Simulation summary

1. Mg2CdZnO4 in Cm, Ga substituting for Cd (site 2 of 2), 1 in 4: revPBE (remark: doubtful: it includes the strain energy of another functional's geometry) substitution energy -0.48 eV
2. Mo7WN8 in P-6m2: GGA-PBE average DOS within approximately ±0.4 eV of the Fermi level 0.411 states/eV per atom
3. ScVB2 in P21/m: PET-OMat-S (machine-learned potential) B_0 166 GPa
4. TiSiO4 (010) in Cmmm, film thickness 12.7 Å: DFT-LDA electron affinity 7.16 eV
5. Co2Fe in P-3m1: SevenNet-0 (machine-learned potential) (remark: doubtful: it relaxed to a cell whose proportions differ from the given one's by over 8%) volume 10.8 Å³ per atom
6. ZnCdO2 in P3m1, neutral missing Zn atom (v_Zn) (site 1 of 2), 32-atom supercell: r²SCAN mean radial shift ⟨Δr⟩ of the defect's first neighbours (negative if inward) 0.205 Å, maximum change in position of a host atom 0.263 Å
7. CrLaGe3 in P6_3/mmc: r²SCAN average DOS within approximately ±0.4 eV of the Fermi level 0.367 states/eV per atom, spin polarisation in the vicinity of the Fermi level 20.15 %, maximum site-projected spin moment 2.823 μ_B [experiment: ordered moment 1.4 μB (hexagonal perovskite, for Cr, 5 K, neutron powder diffraction)]
8. Sn2Pb4SeSTe4 in Cm: GGA-PBE calculated bandgap energy 0.43 eV
9. ReW6 in C2/m: r²SCAN+rVV10 average DOS within approximately ±0.4 eV of the Fermi level 0.568 states/eV per atom
10. TeSe5 in P1, neutral Se antisite on the Te site (Se_Te), Te-rich limit, 30-atom supercell: MACE-MPA-0 (machine-learned potential) (remark: doubtful: it relaxed to a cell whose proportions differ from the given one's by over 8%) defect formation enthalpy ΔH_f 0.03 eV
11. NiCoSi2 (010) in Pmn2_1, film thickness 5.2 Å: GGA-PBE average DOS within approximately ±0.2 eV of the Fermi level 0.999 states/eV per atom
12. wurtzite InSb (11-20) in P6_3mc, film thickness 6.9 Å: rev-vdW-DF2 (remark: doubtful: it includes the strain energy of another functional's geometry) γ_surf 0.44 J/m²
13. SiGe in Iba2, (100) surface, 6.8 Å film, hydrogen-capped: rev-vdW-DF2 VBM depth below vacuum 4.39 eV
14. PbZrBa2O6 in P4/mmm: GGA-PBE volume 15.8 Å³ per atom
15. trigonal Te in P3221, under +1.6% of biaxial strain in the (0001) plane: rVV10 calculated highest occupied to lowest unoccupied eigenvalue gap 0.173 eV
16. In3PAs2 (100) in I-4m2, film thickness 8.5 Å: revTPSS calculated bandgap energy 1.06 eV [experiment: bulk In3PAs2 (alloy, F-43m): band gap 0.7 eV (0 K, transmission edge and photoluminescence)]
17. zinc-blende InAs in F-43m, (110) surface, 6.6 Å film: GGA-PBE VBM depth below vacuum 4.91 eV [experiment: ionisation energy 5.42 eV ((110) face)]
18. marcasite FeS2 (001) in Pnnm, film thickness 6.8 Å: HSE (remark: doubtful: the k-mesh, or the interpolation on it, may be too coarse) calculated bandgap energy 1.60 eV
19. PtGe, (010) surface slab, ≈7 Å thick, Pt → Pd substitution at the outermost Pt sites: r²SCAN work function 4.70 eV
20. IrSbTe in Pca21, (100) surface, 6.4 Å film: GGA-PBEsol electron affinity 4.45 eV
21. Al2PtCo (110) in P4/mmm, film thickness 4.2 Å: r²SCAN (remark: doubtful) work function 4.97 eV
22. CrB-type VB (001) in Cmcm, film thickness 7.4 Å: r²SCAN work function 3.98 eV
23. Al2GaIn2P5 (11-20) in R3m, film thickness 4.0 Å: HSE06+D3(BJ) VBM depth below vacuum 6.18 eV
24. Pb2STe in R-3m: LAK calculated direct band gap 1.203 eV
25. AlN (110) in Fm-3m, film thickness 12.9 Å: PBE0@PBE calculated direct band gap 3.053 eV [experiment: AlN (F-43m): smallest direct gap 5.93 eV (film, spectroscopic ellipsometry)]
26. Pd3Gd (111) in Pm-3m, film thickness 9.4 Å: MACE-MPA-0 (machine-learned potential) γ_surf 1.27 J/m²
27. GeTiO3 in R-3: DFT-LDA volume 13.1 Å³ per atom
28. ZnCd3Se4 in P3m1: PBE+U calculated widest gap in the density of states around E_F 0.663 eV, calculated highest occupied to lowest unoccupied eigenvalue gap 0.663 eV
29. InAlAsBi (11-20) in R3m, film thickness 11.2 Å: r²SCAN electron affinity 4.07 eV
30. HfSeTe in P3m1, atomically thin sheet, 2 layers thick: PBE+D3(BJ) cleavage energy E_cl 0.48 J/m²
31. AuPd, (001) surface slab, roughly 12 Å in thickness, a {111} face of the cubic parent, outermost palladium substituted with platinum: GGA-PBEsol ⟨d_NN⟩ 2.783 Å, thickness between the outermost atoms 9.350 Å, nearest-neighbour distance from a substitution site to the rest of the slab 2.767 Å
32. MnP-type MoAs in Pnma, (001) surface, 6.4 Å film: GGA-PBEsol γ_surf 2.05 J/m²